First-principles data

Formula & Symmetry & System & Functional & Result & observed \\
\hline
NaHg$_{2}$InTe$_{4}$ & I$\bar{4}$2m & - & HSE & calculated lowest direct bandgap 0.89 eV & - \\
LuCo$_{2}$InO$_{6}$ & Pmn2$_{1}$ & no spin & r²SCAN & ΔE$_{f}$ -2.0 eV per atom & - \\
Cs3Al2F9 & R-3m & - & r²SCAN & ΔE$_{f}$ -3.5 eV per atom & - \\
TaI2Cl2 & Immm & gap: G0W0, wavelength: 450, thickness: 500 & r2SCAN+rVV10 & calculated Kane energy at the minimum direct band gap 0.04 eV & - \\
Ca$_{3}$Ag$_{2}$Zn$_{2}$P$_{4}$ & P$\bar{3}$m1 & - & HSE & calculated lowest direct bandgap 0.08 eV & - \\
FeCl$_{3}$ & R$\bar{3}$ & - & GGA-PBE & atomic volume 28 Å^3/atom & volume = 23.12 Å³/atom (diffraction) \\
FeF2 & Cm & - & GGA-PBE & mass density 3.77 g/cm^3; signed distance to the hull of all other phases (positive above) 132 meV/atom; cohesive energy per atom 4.23 eV per atom & FeF2 (P42/mnm): cohesive energy = 4.29 eV per atom (heats of formation); FeF2 (rutile, P42/mnm): density = 4.28 g/cm³ \\
Co2O3 & R-3c & element: Co & r2SCAN+U+V & mean Hubbard parameter U from r2SCAN linear-response calculations 7.82 eV; metal–ligand ⟨V⟩ (LR, r2SCAN) 1.19 eV & - \\
MgMn$_{2}$GaN & P4/mmm & - & r²SCAN & net magnetization 0.0 Bohr magnetons per atom & - \\
Y3Ge2 & P4/mbm & - & r²SCAN & net magnetization 0.1 Bohr magnetons per atom & - \\
Nb2BC & P-3m1 & - & r²SCAN & net magnetization 0.0 Bohr magnetons per atom & - \\
ScIrF$_{6}$ & Fm$\bar{3}$m & - & r²SCAN & B$_{0}$ 112 GPa & - \\
GdWB$_{4}$ & P6/mmm & - & r²SCAN & mass density 10.48 g/cm^3; cohesive energy per atom 6.57 eV per atom; total DOS at the Fermi energy 0.26 per eV per atom & - \\
MgRh$_{2}$H$_{6}$ & I4/mmm & - & r²SCAN & atomic volume 9 Å^3/atom & - \\
Na2Rh3CuB4 & No. 21 & - & r²SCAN & mass density 5.58 g/cm^3; signed distance to the hull of all other phases (positive above) 115 meV/atom; cohesive energy per atom 4.87 eV per atom; total DOS at the Fermi energy 0.27 per eV per atom & - \\
BaOs$_{4}$Sb$_{12}$ & Im$\bar{3}$ & - & r2SCAN+rVV10 & mass density 9.53 g/cm^3; signed distance to the hull of all other phases (positive above) -28 meV/atom; cohesive energy per atom 4.36 eV per atom; total DOS at the Fermi energy 0.73 per eV per atom & - \\
Na$_{2}$ScTl & Fm$\bar{3}$m & - & r²SCAN & ΔE$_{f}$ 0.2 eV per atom & - \\
BiCoAsO$_{6}$ & C2 & - & r²SCAN & calculated lowest direct bandgap 0.47 eV & - \\
TcAl$_{4}$ & Cm & - & r²SCAN & ΔE$_{f}$ -0.4 eV per atom & - \\
(POCl$_{3}$)(Cl$_{2}$) & Cm & - & PBE+D3 & atomic volume 29 Å^3/atom & - \\
NbFeB & P-62m & - & GGA-PBE & elastic shear modulus 162 GPa; Young modulus 403 GPa & - \\
Ti2Ni & I4/mcm & - & r²SCAN & atomic volume 15 Å^3/atom & Ti2Ni (Fd-3m): volume = 14.94 Å³/atom (diffraction) \\
TlAlF4 & Cmcm & - & r²SCAN & atomic volume 15 Å^3/atom & TlAlF4 (P4/mmm): volume = 14.36 Å³/atom (diffraction) \\
SrZnBi2 & I4/mmm & - & r²SCAN & atomic volume 30 Å^3/atom & - \\
GeTa$_{2}$Te$_{4}$ & P2/m & - & r2SCAN+rVV10 & ΔE$_{f}$ -0.4 eV per atom & - \\
CdRhF$_{7}$ & Cmcm & - & r²SCAN & mass density 4.29 g/cm^3; signed distance to the hull of all other phases (positive above) 27 meV/atom; cohesive energy per atom 3.24 eV per atom & - \\
Co2InTeSe2 & I-4m2 & - & r²SCAN & highest magnetic moment on any atom 2.09 μ_B; saturation magnetisation μ_0M_s 0.00 T; Fermi-level spin polarization magnitude 0.0 %; lowest energy among non-FM spin configurations, referenced to FM -48.9 meV per magnetic atom & - \\
LaAgO3 & Pbcm & - & r²SCAN & ΔE$_{f}$ -2.0 eV per atom & - \\
LiAlAsCl$_{7}$ & P6$_{3}$mc & - & r2SCAN+D4 & ΔE$_{f}$ -1.5 eV per atom & - \\
Nb$_{2}$PtC & P6$_{3}$/mmc & - & r²SCAN & elastic shear modulus 73 GPa; Young modulus 198 GPa & - \\
Ir2NiSi & Pnma & - & r²SCAN & lowest energy among non-FM spin configurations, referenced to FM -5 meV per magnetic atom & - \\
Th4Pa3Ru3 & P63mc & - & r²SCAN & net magnetization 0.0 Bohr magnetons per atom & - \\